| crystal | space group | system | method | remark | result | observed |
|---|---|---|---|---|---|---|
| NaGaO2 | R-3m | - | LDA | - | lowest Γ-point phonon frequency excluding acoustic modes (imaginary reported as negative) 179.8 cm^-1; mean electronic dielectric constant ε∞ 3.539; static refractive index n(0) averaged over directions 1.881; Δn (ne − no) -0.183 | - |
| Na2InSbI3Br3 | P1 | - | TASK | doubtful | effective mass of electrons 0.91 m0 | - |
| rhombohedral GeAs2Te4 | R-3m, no. 166 | +1.2% equibiaxial strain in (0001) | r²SCAN+rVV10 | - | a-axis lattice constant 4.135 angstrom; unit-cell parameter c 39.71 angstrom; ρ 6.209 g/cm^3; average nearest-neighbor distance ⟨dNN⟩ 2.887 angstrom; shortest As nearest-neighbour distance 2.842 angstrom; maximum first-shell bond length around arsenic 3.011 angstrom | unstrained GeAs2Te4 (trigonal, R-3m): a = 4.083, c = 40.38 Å, density = 6.26 g/cm³ (X-ray density) |
| rhombohedral GaAl3N4 | R3m, no. 160 | under 4 GPa | G0W0+BSE | - | refractive index at 589 nm including excitonic effects 2.220 | - |
| Ca2Mg2AsSe2Cl | Imm2 | - | HSE06 | - | ρ 3.480 g/cm^3; average nearest-neighbor distance ⟨dNN⟩ 2.732 angstrom; a-axis lattice constant 5.600 angstrom; lattice constant b 5.800 angstrom; unit-cell parameter c 11.67 angstrom; average distance from Ca to its 6 nearest neighbors 2.895 angstrom | - |
| monoclinic YScAl2N4 | C2/m, no. 12 | +1.2% equibiaxial strain in (010) | r²SCAN | - | strain component in the direction normal to (010) -0.563 % | - |
| tetragonal ferric arsenate (FeAsO4) | I41md, no. 109 | - | PBEsol+SOC | - | computed VBM–CBM gap 0.0 eV | - |
| monoclinic cadmium tetraphosphide (CdP4) | P21/c, no. 14 | - | HLE16 | - | computed VBM–CBM gap 1.2 eV | band gap = 0.91 eV |
| rhombohedral Zn4S2SeTe | R3m, no. 160 | - | Stillinger-Weber (force field) | - | incompressibility 98 GPa | - |
| L10 FePt | P4/mmm | +3% uniaxial strain along [100] | optB88-vdW | - | lowest Γ-point phonon frequency excluding acoustic modes (imaginary reported as negative) 150.7 cm^-1 | - |
| Zn3Pt6CoNi2 | C2/m | - | PBEsol | doubtful | magnetization M 0.3 μB per atom | - |
| Ba2SrCu3O6 | C2/m | +1.6% biaxial strain in the (100) plane | r²SCAN | - | ΔE vs. the undeformed cell 5.281 meV/atom; average of the two in-plane principal stresses (tension taken as positive) 3.578 GPa | - |
| trigonal WMo2O8 | P-3m1, no. 164 | - | rVV10 | - | average volume per atom 16 Å³ per atom | - |
| rhombohedral VPd3 | R-3m, no. 166 | - | BLYP | - | electronic density of states near the Fermi level (within about 0.4 eV) 1.075 states/eV per atom; DOS spin polarization near EF 71.92 %; maximum spin magnetic moment on a single atom 1.569 Bohr magnetons | - |
| trigonal Ba3SrNb2O9 | P-3m1, no. 164 | -4.5% equibiaxial strain in (10-10) | r²SCAN | - | average volume per atom 15 Å³ per atom | unstrained Ba3SrNb2O9 (P63/mmc): volume = 16.33 Å³/atom (diffraction) |
| Rb2CsTcO4 | I-4 | - | r²SCAN | - | ρ 4.318 g/cm^3; average nearest-neighbor distance ⟨dNN⟩ 2.206 angstrom; a-axis lattice constant 6.469 angstrom; unit-cell parameter c 8.560 angstrom; mean distance between the cesium site and the 4 closest atoms 2.920 angstrom | - |